{"formula": "calcite-type FeBO3", "sg": "R-3c", "xc": "r²SCAN+D4", "formation energy from the elements [eV per atom]": -2.16}
{"formula": "cubic NbC", "xc": "vdW-DF2", "remark": "without LO-TO splitting", "ω_max(Γ) [cm⁻¹]": 458, "measured": "zone-centre TO phonon = 17 THz (zone-centre optical mode, TO and LO not distinguished)"}
{"formula": "BeBr2", "sg": "Ibam", "xc": "SCAN", "atomic volume [A^3/atom]": 27.9, "measured": "volume = 26.77 Å³/atom (diffraction)"}
{"formula": "NaCl-type CaTe", "xc": "PBE+D3", "G (polycrystalline average) [GPa]": 26.5, "polycrystalline Young's modulus E [GPa]": 65.4, "effective isotropic Poisson ratio": 0.236, "elastic constant C11 [GPa]": 99.3, "elastic constant C12 [GPa]": 12.3, "elastic constant C13 [GPa]": 12.3}
{"formula": "Cs2Hg3I8", "sg": "Cm", "case": "on the r2SCAN+rVV10 structure", "xc": "DD-r²SCANH with spin-orbit coupling", "computed energy gap [eV]": 3.11}
{"formula": "WAl4", "sg": "Cm", "xc": "HSEsol", "atomic volume [A^3/atom]": 15.7}
{"formula": "D024 TiPd3", "xc": "vdW-DF3-opt2", "formation energy from the elements [eV per atom]": -0.67, "measured": "formation enthalpy = -260 kJ/mol"}
{"formula": "CrAs", "sg": "Pnma", "xc": "revPBE+D3", "spin moment of chromium [μB]": 1.86, "spin moment of arsenic [μB]": 0.01, "measured": "ordered moment = 1.7 μB (MnP type, for Cr, double-helical magnetic order)"}
{"formula": "HfRh", "sg": "Pm-3m", "xc": "RPBE", "atomic volume [A^3/atom]": 17.9, "measured": "volume = 16.80 Å³/atom (diffraction)"}
{"formula": "monoclinic GeP", "xc": "vdW-DF2", "computed min. direct gap [eV]": 0.45, "measured": "band gap = 0.9 eV"}
{"formula": "Cs3Cu2I5", "sg": "Pnma", "xc": "PBE+D3", "formation energy from the elements [eV per atom]": -0.97}
{"formula": "LaNiO2", "sg": "P4/mmm", "xc": "DFT-LDA", "elastic constant C33 [GPa]": 273, "elastic constant C44 [GPa]": 60.8, "elastic constant C66 [GPa]": 87.7}